Formula	Symmetry	System	Functional	Remark	Result	expt.
Pd8SbTe2	-	(100)-oriented slab, thickness t ≈ 7 Å (ordered-cell indices), Se substitution at the outermost Te sites	WC	-	density of states within about 0.2 eV of the Fermi energy 0.428 states/eV per atom	-
YZrZn2	-	(110) film, about 7 Å thick (on the ordered crystal's own axes)	HSEsol	-	work function φ 3.77 eV	-
AuZn4Ga	P4/mmm	Si substituting for Ga, 1 in 4	DFT (PBEsol)	-	density of states within about 0.4 eV of the Fermi energy 0.244 states/eV per atom	-
YIn5O9	Cm	-	TM	doubtful: it includes the strain energy of another functional's geometry	mixing enthalpy with respect to C2/m Y2O3 and C2/m In2O3 1.493 meV/atom	-
ScPd7As2	I4/mmm	(100) surface, 4.0-Å-thick slab	DFT (PBEsol)	-	work function φ 4.52 eV	-
Ir5InAl4	P4/mmm	-	BLYP	-	density of states within about 0.2 eV of the Fermi energy 0.248 states/eV per atom	-
Mg4GaSn5	P4/mmm	(101) surface, 9.9-Å-thick slab	HISS	-	work function φ 3.82 eV	-
C15 NbCr2	Fd-3m	As on the Cr site, sublattice concentration 1/16	DFT (PBEsol)	-	density of states within about 0.4 eV of the Fermi energy 1.002 states/eV per atom	-
L12 TiRh3	-	Ag on the Rh site, sublattice concentration 1/24	MACE-MPA-0 (machine-learned potential)	-	substitution energy 1.05 eV	-
Pt2Ag5	-	(100)-oriented slab, ~9 Å slab cut parallel to {310} of the cubic parent structure, with Hg occupying the outermost Ag sites	DFT-LDA	-	work function φ 5.29 eV	-
Ge2STe	Pmc21	freestanding sheet, number of layers: 4	optB88-vdW	-	theoretical minimum direct energy gap 0.468 eV	-
Ti2Te2P	R-3m	-	r2SCAN+D3(BJ)	-	lattice constant a 3.627 angstrom; lattice parameter c 28.75 angstrom; volumetric mass density 5.810 g cm⁻³; mean distance to the closest neighbouring atom 2.591 angstrom; mean interlayer spacing ⟨d⟩ 9.582 angstrom	a = 3.639, c = 28.488 Å (3R-Ta2CS2 type, hexagonal setting, powder X-ray diffraction)
MgTl2SiTe4	I-42m	(100) surface, 16.7-Å-thick slab	HSE06 hybrid DFT	-	E_vac − E_CBM 4.56 eV	-
LiScTi2O6	R3	neutral antisite Li on the Sc sublattice, 40 atoms/cell	DFT (PBEsol)	-	theoretical largest gap near EF 3.130 eV; theoretical gap between the highest occupied and lowest unoccupied levels 0.000 eV	-
Sr4Zn	Pm-3m	Ga on the Zn site, sublattice concentration 1/8	BEEF-vdW	-	substitution energy -0.31 eV	-
MgScZr2	P4mm	(110) surface, 4.5-Å-thick slab	rev-vdW-DF2	-	work function φ 3.68 eV	-
La4IrPdTe2	P2/m	neutral La vacancy (next to 1 Ir, 2 Pd and 3 Te), 32-atom cell, from the pure elements	vdW-DF2	doubtful: it includes the strain energy of another functional's geometry	ΔEf 2.11 eV	-
Ca3Mg4La	P4/mmm	-	MACE-MPA-0 (machine-learned potential)	-	elastic modulus C44 25.91 GPa; ν_VRH 0.247	-
ytterbium disilicate	-	(110)-oriented slab, around 11 angstroms thick, outermost oxygen swapped out for selenium	DFT (PBEsol)	4f levels left out	theoretical minimum direct energy gap 3.515 eV	-
MnAl6	Cmcm	Sb substituting for Al (site 1 of 3), 1 in 24	HSEsol	-	density of states within about 0.4 eV of the Fermi energy 0.196 states/eV per atom	-
Ga3Bi	P63/mmc	(10-10) surface, 5.7-Å-thick slab	PBEsol+D3(BJ)	-	theoretical energy band gap 0.00 eV	-
MgMn2P2O8F2	P1	neutral antisite Mg on the Mn sublattice (site 1 of 2), 30-atom simulation cell, with respect to the elemental phases	r2SCAN meta-GGA	-	ΔEf -1.72 eV	-
RhAuGa3	C2/m	(110) surface, 4.4-Å-thick slab	optB88-vdW	-	theoretical energy band gap 0.00 eV	-
TaNb2Si6	C222	(001) surface, 13.1-Å-thick slab	DFT (PBEsol)	-	density of states within about 0.2 eV of the Fermi energy 0.614 states/eV per atom	-
V3W3Cr2	Immm	(010) surface, 4.3 Å film	r2SCAN meta-GGA	-	mean distance to the closest neighbouring atom 2.386 angstrom; extent of the slab's atomic coordinates along the surface normal 2.123 angstrom; separation of the closest pair of atoms 2.266 angstrom	-
Ag3Sn	Pm-3m	Li on the Ag site, sublattice concentration 1/24	r2SCAN+rVV10	doubtful	density of states within about 0.4 eV of the Fermi energy 0.272 states/eV per atom	-
Ti5In2Sn	I4/mmm	neutral antisite In on the Ti sublattice (next to 4 Sn and 8 Ti), 40 atoms/cell	vdW-DF3-opt1	-	density of states within about 0.4 eV of the Fermi energy 1.026 states/eV per atom	-
BiGaSe3	P21/m	(010) surface, 15.6 Å film	DFT-LDA	doubtful: the cells may differ in a second way, such as a distortion that only some of them made, so their differences needn't come from the stated change	ionization energy 5.35 eV	-
Y3GeTe2	Immm	(100) surface, 6.3-Å-thick slab	HSE06 hybrid DFT	-	theoretical energy band gap 0.00 eV	-
Mg2HgSe3	Cc	(010) surface, 6.4 Å film	DFT-LDA	-	E_vac − E_CBM 4.21 eV	-
Co2PdNi	P-6m2	-	r2SCAN meta-GGA	-	atomic volume 11.9 Å^3/atom	-
strontium orthogermanate	P21/m	(100) surface, 10.8-Å-thick slab	HSE06 hybrid DFT	-	theoretical energy band gap 4.64 eV	-